According to HSE, CuLu$_3$GeS$_7$ (space group P6$_3$, No. 173) has a volume of 19.8 A^3/atom.
At the r²SCAN level, cadmium hafnate (space group R$\bar{3}$, No. 148) (at 6 GPa) shows a volume of 12.7 A^3/atom.
At the MACE-MPA-0 (machine-learned potential) level, AlZnTi (space group P6$_3$/mmc, No. 194) (-1% uniaxial strain along [1-100]) shows a volume of 15.2 A^3/atom.
At the HISS level, Pd$_4$AuLu (space group F$\bar{4}$3m, No. 216) shows a volume of 17.1 A^3/atom.
According to r²SCAN, InPd$_2$Sr (space group P6$_3$/mmc, No. 194) has a volume of 23.9 A^3/atom.
At the SevenNet-l3i5 (machine-learned potential) level, wurtzite-stannite Cu$_2$MgSiS$_4$ (-1% biaxial strain in the (001) plane) shows a volume of 18.7 A^3/atom. When unstrained Cu2MgSiS4 (Pmn21) is measured, the volume is 18.83 Å³/atom (293 K, diffraction).
At the r²SCAN level, Ga3AlN3P (space group R3m) (-1% biaxial strain in the (0001) plane) shows a volume of 13.0 A^3/atom.
At the PET-OMat-S (machine-learned potential) level, PtCoMnNb (space group Pmmm, No. 47) shows a volume of 13.9 A^3/atom.
According to HSE, Bi$_2$Ni$_2$LaMg (space group P$\bar{3}$m1, No. 164) has a volume of 21.3 A^3/atom.
At the PET-OMat-S (machine-learned potential) level, FeYC$_2$ (space group P4/nmm, No. 129) shows a volume of 11.5 A^3/atom.
According to GGA-PBEsol, GaIn$_3$Sb$_4$ (space group I$\bar{4}$2m, No. 121) has a volume of 33.0 A^3/atom.
At the HSE level, CdNiF$_6$ (space group R$\bar{3}$, No. 148) (+1% uniaxial strain along [0001]) shows a volume of 13.0 A^3/atom.
At the PET-MAD-S 1.6 (machine-learned potential) level, CuRh$_8$ (space group I4/mmm, No. 139) (at 16 GPa) shows a volume of 12.8 A^3/atom.
At the GFN1-xTB (tight binding) level, Ga2AlP2As (space group I4/mmm) shows a volume of 18.0 A^3/atom.
According to PET-MAD-S 1.6+D3(BJ) (machine-learned potential), ScSiSe3 (space group R-3) has a volume of 24.2 A^3/atom.
According to r²SCAN, InGa6N3As4 (space group R3m) has a volume of 18.3 A^3/atom.
At the r2SCAN+rVV10 level, Mo$_2$WTaSe$_8$ (space group P$\bar{6}$m2, No. 187) (+1.5% biaxial strain in the (0001) plane) shows a volume of 21.6 A^3/atom.
At the HSE level, CoMoWTi (space group Imm2, No. 44) (+1% uniaxial strain along [010]) shows a volume of 14.9 A^3/atom.
According to GGA-PBEsol, Bi$_4$Sc$_5$Se (space group Immm, No. 71) has a volume of 24.9 A^3/atom.
According to r²SCAN, YZn2Ga6 (space group P6/mmm) has a volume of 18.4 A^3/atom.
At the PET-OMAD-S (machine-learned potential) level, InAg2Sb (space group P4/mmm) shows a volume of 22.8 A^3/atom.
According to GGA-PBEsol, La2AsBi (space group P4/mmm) has a volume of 31.9 A^3/atom.
According to PET-MAD-S 1.6+D3(BJ) (machine-learned potential), Cd$_4$PbSe$_5$ (space group Imm2, No. 44) (-1.5% uniaxial strain along [001]) has a volume of 30.2 A^3/atom.
At the GGA-PBEsol level, MgZnO2 (space group P3m1) (+1.5% uniaxial strain along [11-20]) shows a volume of 11.9 A^3/atom.
According to PET-MAD-S 1.6 (machine-learned potential), AlGaSb$_2$ (space group R3m, No. 160) has a volume of 29.2 A^3/atom.
At the SG4 level, InSc$_2$Te (space group P6$_3$/mmc, No. 194) shows a volume of 24.5 A^3/atom.
According to GGA-PBEsol, Pt$_2$NiCo$_{21}$ (space group Immm, No. 71) has a volume of 10.9 A^3/atom.
According to WC, α-TeO2 (space group P41212) has a volume of 14.4 A^3/atom. Measurements on it find a volume of 14.66 Å³/atom (diffraction).
At the GGA-PBEsol level, NiInLi$_2$F$_8$ (space group Cmmm, No. 65) shows a volume of 11.1 A^3/atom.
According to rev-vdW-DF2, Pt$_2$SnVS$_8$ (space group P3m1, No. 156) has a volume of 19.3 A^3/atom.
According to r²SCAN, AgCr$_3$Se$_8$ (space group C2/m, No. 12) (spins alternating (010) planes) has a volume of 23.8 A^3/atom.
According to HSE, TaPt4Ni4 (space group I4/mmm) (remark: doubtful) has a volume of 14.1 A^3/atom.